HfZr in P-6m2 was studied in GGA-PBEsol, where its volume per atom equals 22.0 A^3/atom.
tetragonal Ni2CuO3 in I4/mmm was studied in GGA-PBE, where its volume per atom equals 9.4 A^3/atom.
Within GGA-PBE, orthorhombic PdZnO2 in Pmna (-2% equibiaxial strain in (010)) is found to have a volume per atom of 12.5 A^3/atom.
tetragonal AgCo in P4/nmm was studied in EAM (force field), where its volume per atom equals 14.2 A^3/atom.
Ga4Al2N3P3 in P3m1 (+1% biaxial strain in the (0001) plane) was studied in CHGNet 0.3.0 (machine-learned potential), where its volume per atom equals 15.7 A^3/atom.
monoclinic Ni3Pd in C2/m was studied in GGA-PBE, where its volume per atom equals 12.1 A^3/atom.
monoclinic AlGa5SbAs5 in Pm was studied in GFN1-xTB (tight binding), where its volume per atom equals 24.4 A^3/atom.
Within GGA-PBE, ZnTeO4 in F-43m is found to have a volume per atom of 27.9 A^3/atom.
Within GGA-PBEsol, rhombohedral Zr5C2O3 in R-3m is found to have a volume per atom of 12.2 A^3/atom.
monoclinic Ni3PtSi4 in P21 (uniaxial strain ε = +3% along [001]) was studied in GGA-PBE, where its volume per atom equals 13.1 A^3/atom.
Within SevenNet-l3i5+D3(BJ) (machine-learned potential), rhombohedral InBiSe2Te in R3m is found to have a volume per atom of 27.8 A^3/atom.
Within MACE-MPA-0 (machine-learned potential), CoNi5Al6 in P2/m (-0.8% biaxial strain in the (001) plane) is found to have a volume per atom of 11.9 A^3/atom.
Within GFN1-xTB (tight binding), rhombohedral gallium phosphide in R-3m (-0.5% equibiaxial strain in (11-20)) is found to have a volume per atom of 23.4 A^3/atom. In the lab, unstrained GaP (F-43m) shows a volume of 20.24 Å³/atom (diffraction).
Within GGA-PBE, cubic strontium hexaboride in Pm-3m is found to have a volume per atom of 10.6 A^3/atom.
Within PET-OMat-S (machine-learned potential), orthorhombic Ni2Pd3Co in Amm2 is found to have a volume per atom of 13.3 A^3/atom.
tetragonal In2AsP in P-4m2 was studied in GGA-PBEsol, where its volume per atom equals 26.6 A^3/atom.